crystal & space group & system & experiment & functional & remark & result \\
\hline
Cd$_{3}$Hg$_{3}$Se$_{2}$Te$_{4}$ & P1 & Cl$_{\mathrm{Se}}$ (site 1 of 2), 1 in 4 & - & PET-OMat-S (machine-learned potential) & - & substitution energy E$_{sub}$ -0.51 eV \\
ScInAlN$_{3}$ & P3m1 & - & - & PET-OMAD-S (machine-learned potential) & without LO-TO splitting & ω$_{max}$(Γ) 664 1/cm \\
(110) Nb$_{3}$Al$_{8}$ surface & C2/m & 7.1 Å film & - & DFT (PBE) & - & mean nearest-neighbor separation 2.704 Å; slab thickness d between the centres of the outermost atoms 6.580 Å; minimum interatomic distance 2.676 Å \\
KCdSb & P4/nmm & Sb$_{\mathrm{Cd}}^{0}$, 24-atom cell, from the pure elements & - & DFT (r2SCAN) & - & ΔE$_{f}$ 1.67 eV \\
LaYTa2O8 & P2 & W substituting for Ta (site 1 of 2), 1 in 4 & - & DFT (PBEsol) & - & total magnetization of the cell 1 Bohr magnetons; largest local spin magnetic moment μ$_{spin}$ 0.672 Bohr magnetons \\
(010) ordered Mg$_{0.25}$Zn$_{0.75}$O surface & Amm2 & 7.9 Å film & Mg0.25Zn0.75O (alloy, P63mc): band gap = 3.83 eV (film, optical absorption) & DFT (PBE) & doubtful: the gap is so narrow that the bands may be crossed or inverted & theoretical band gap 0.08 eV \\
wurtzite GaN & P63mc & (10-10) surface, 13.8 Å film & GaN (P63mc): ionisation energy = 7.5 eV (p-type; sum of electron affinity and band gap) & HSE06@PBE & - & E$_{vac}$ − E$_{VBM}$ 6.55 eV \\
wurtzite ZnS & P63mc & (10-10) surface, 13.3 Å film & - & PET-OMat-S (machine-learned potential) & - & specific surface energy 0.38 J m-2 \\
Cd2SeSO8 & Pm & - & - & MACE-MPA-0 (machine-learned potential) & - & bulk modulus 53 GPa \\
Cd3HgZnTe5 & Cm & (010) surface, 6.8 Å film & - & HSE06@PBE & - & E$_{vac}$ − E$_{VBM}$ 5.57 eV \\
ordered Zr$_{0.25}$Ti$_{0.75}$O$_{2}$ & Cmmm & Zr$_{\mathrm{Ti}}^{0}$ (site 1 of 2), 48-atom cell & - & DFT-LDA & - & mean radial shift ⟨Δr⟩ of the defect's first neighbours (negative if inward) 0.105 Å; maximum atomic displacement in the host lattice 0.128 Å \\
NbW$_{2}$CN$_{2}$ & P-6m2 & W$_{\mathrm{Nb}}^{0}$, 24-atom cell & - & DFT (PBEsol) & - & mean radial shift ⟨Δr⟩ of the defect's first neighbours (negative if inward) -0.024 Å; maximum atomic displacement in the host lattice 0.025 Å \\